| formula | symmetry | system | experimental value | method | remark | result |
|---|---|---|---|---|---|---|
| PbSc₂O₄ | Pnma | - | - | r2SCANh | - | ion-clamped dielectric constant 5.30; frequency of the softest optical mode at the Brillouin-zone center 19 cm-1; maximum zone-center phonon frequency with LO-TO splitting 647 cm-1 |
| NaCl-type CdTe | - | - | CdTe (F-43m): volume = 34.01 Å³/atom (diffraction) | r2SCAN+rVV10 | - | atomic volume 27.7 Å³/atom |
| Ca₂MgTe₃ | P3̄m1 | - | - | G0W0 from r2SCAN (with r2SCAN's spin-orbit coupling added) | - | calculated lowest direct energy gap at the G0W0 level including spin–orbit interaction 3.89 eV; calculated direct QP gap minus fundamental QP gap (G_0W_0, SOC included) 0.85 eV |
| Li₂Cu₃Ag | R3̄m | - | - | r2SCAN | - | mass density 5.89 g/cm³; energy relative to the most stable decomposition products 57 meV per atom; cohesive energy (E_coh) 2.97 eV atom⁻¹; electronic DOS g(EF) 0.32 per eV per atom |
| ZnPt3O4 | P2/m | - | - | r2SCAN | - | 300 K resistivity of 8-nm-wide square nanowires calculated with the r²SCAN functional 11.7 μΩ cm |
| Al6As4O15 | P-1 | - | - | HSEsol | - | calculated lowest direct bandgap 5.50 eV; mass density 3.68 g/cm³; energy relative to the most stable decomposition products 38 meV per atom |
| ordered GeTe₀.₇₅Se₀.₂₅ | P2/c | - | - | r2SCAN+rVV10 | - | mass density 6.04 g/cm³; energy relative to the most stable decomposition products 60 meV per atom; cohesive energy (E_coh) 3.36 eV atom⁻¹ |
| Ba₃Ga₃N₅ | C2/c | - | density = 6.004 g/cm³ (monoclinic, calculated from X-ray cell) | HSE06 | - | calculated lowest direct bandgap 2.63 eV; calculated band-gap energy (incl. SOC) 2.59 eV; mass density 6.02 g/cm³; energy relative to the most stable decomposition products 8 meV per atom |
| ordered In₀.₅Al₀.₅P | Pmn2₁ | bands: hse06, direction: fastest, kelvin: 300, field: 100, length: 50 | - | ensemble Monte Carlo (on r2SCAN's valleys corrected by HSE06) | - | maximum electron drift velocity 1.02 10⁷ cm/s; field E at which electron vd reaches 90% of v_max 75 kV/cm; electron drift velocity reduction from E_peak to 2E_peak 12 %; electron vd (100 kV/cm) 1.00 10⁷ cm/s; average energy per electron in an electric field of 100 kV/cm 0.124 eV; transient electron drift velocity averaged over the initial 50 nm at 100 kV/cm 1.02 10⁷ cm/s |
| GaSbSeS₂ | Cmc2₁ | - | - | DD-r2SCANH with spin-orbit coupling | - | difference between the lowest direct and fundamental band gaps (E_dir − Eg) in DD-r2SCANH 0.04 eV |
| MgCd7Te16 | R-3 | - | - | r2SCAN+rVV10 | - | calculated electronic band gap 0.77 eV |
| Ag₃Mg₂O₃ | R3̄m | - | - | r2SCAN | - | net spin moment 0.00 μB/atom |
| Cs₄Sn₂Br₃Cl₉ | Cm | - | - | r2SCAN | - | atomic volume 33.0 Å³/atom |
| Ag₂MgGeS₄ | I4̄ | - | - | HSE06 | with a line 96% as strong at 383 cm⁻¹ | HSE06 frequency of the most intense IR mode 332 cm-1 |
| orthorhombic perovskite CeMnO₃ | - | - | - | r2SCAN | - | atomic volume 12.1 Å³/atom |
| Mn₃Al₅N₈ | P3m1 | - | - | r2SCAN | - | G 66 GPa; elastic modulus (E) 178 GPa |
| LiGaO₂ | I4̄2d | temperature: 300 | LiGaO2 (Pna21): thermal conductivity = 17 W/(m K) (single crystal, 295 K, 3-omega) | r2SCAN | - | r2SCAN Boltzmann-transport lattice thermal conductivity κl along the best-conducting direction at 300 K 32.27 W/m·K; Tr(κL)/3 of the isotopically pure material at 300 K (BTE, r2SCAN functional) 25.44 W/m·K; 4ph scattering rate Γ_4ph normalised by the total rate for heat-carrying modes at 300 K (BTE with r2SCAN force constants) 4.0 %; thermal-conductivity-weighted median phonon mean free path at 300 K from r2SCAN BTE calculations 78.3 nm; κ_lat along the a axis at 300 K from the phonon Boltzmann equation in r2SCAN 21.09 W/m·K; r2SCAN lattice thermal conductivity κL in the b direction at 300 K from the phonon Boltzmann equation 21.09 W/m·K |
| AlSb | Pm-3n | - | - | r2SCAN+rVV10 | - | net spin moment 0.00 μB/atom |
| FeAlN₂(203) slab | P4̄m2 | - | - | r2SCAN | may be polar | surface energy σ 2.34 J/m^2 |
| Li2Cd3GeTe3Se2S | P1 | (110) surface | - | r2SCAN+rVV10 | - | surface energy σ 0.40 J/m^2 |
| CoNi₂Ga₇ | I4/mmm | spin-orbit: if heavy | - | r2SCAN | - | Allen-Dynes logarithmic average frequency ωln (r2SCAN, any SOC correction included) 14.4 meV; clean-limit London penetration depth (r2SCAN, with any spin-orbit correction) 67 nm; ξ0 (clean limit, r2SCAN + any SOC correction) 142 nm; relative width of the superconducting gap distribution on the Fermi surface in r2SCAN, with any spin-orbit coupling correction 25 %; r2SCAN λ⟨ω²⟩ with spin-orbit correction where applied 185 meV² |
| Tb₂Ni₆GaAl₉ | P6/mmm | - | - | r2SCAN | - | ρph(300 K) along the best-conducting direction (r2SCAN) 7.88 μΩ cm; resistivity anisotropy ρ_max/ρ_min (r2SCAN) 3.65; phonon-limited resistivity at 77 K from the Ziman formula (r2SCAN) 2.01 μΩ cm; temperature coefficient of the phonon-limited resistivity at 300 K in r2SCAN 0.380 % per K; Drude momentum relaxation time at T = 300 K calculated with r²SCAN 20.7 fs; intraband plasma energy at the r2SCAN level 3.94 eV |
| Ca₁₀Sc₂N₇ | P3̄m1 | - | - | r2SCAN | - | atomic volume 20.6 Å³/atom |
| MoO₂F | Imma | - | - | r2SCAN | - | reflectance contrast between polarisations at 555 nm 65 points |